{"compound": "KNaSe", "space_group": "#62", "method": "r²SCAN+rVV10", "cell volume per atom [A^3/atom]": 27.4, "experiment": "volume 28.00 Å³/atom (diffraction)"}
{"compound": "CsPtSn", "space_group": "#216", "method": "r²SCAN", "cell volume per atom [A^3/atom]": 39.5}
{"compound": "pyrochlore Tb2Mn2O7", "method": "r²SCAN+U", "cell volume per atom [A^3/atom]": 11.2}
{"compound": "RaCu2SnTe4", "space_group": "#23", "method": "r²SCAN+rVV10", "cell volume per atom [A^3/atom]": 33.8}